Calculated properties

crystal  symmetry  theory  enthalpy of formation [eV per atom]  experiment
LiS·H$_2$O  C2/m, no. 12  DFT-r2SCAN  -1.03  -
K$_3$W$_4$O$_{12}$  P4/mmm, no. 123  DFT-PBEsol  -2.24  -
CuAlCr$_2$Se$_4$  I$\bar{4}$, no. 82  r²SCAN+rVV10  -0.58  -
NaOH·2H2O  Pmm2  r²SCAN+rVV10  -1.20  -
Rb$_4$ZnBi$_2$  C222$_1$, no. 20  r²SCAN+rVV10  -0.47  -
TlC$_4$F  P1, no. 1  r²SCAN+rVV10  -0.59  -
Fe$_4$Co$_3$As  Im$\bar{3}$m, no. 229  DFT-r2SCAN  -0.01  -
beta-GaN  -  r²SCANh  -0.67  GaN (P63mc): formation enthalpy = -0.81 eV/atom (298 K, thermochemical tables)
Cs$_2$MnF$_5$  P4/mmm, no. 123  r²SCAN+U  -3.01  -
Cs$_2$MgH$_4$  I4/mmm, no. 139  DFT-r2SCAN  -0.18  -
Cs$_2$Ba$_3$Cu$_2$Sb$_2$S$_{10}$  C2/m, no. 12  r²SCAN+rVV10  -1.27  -
YBr  C2/m, no. 12  r²SCAN+D4  -1.41  -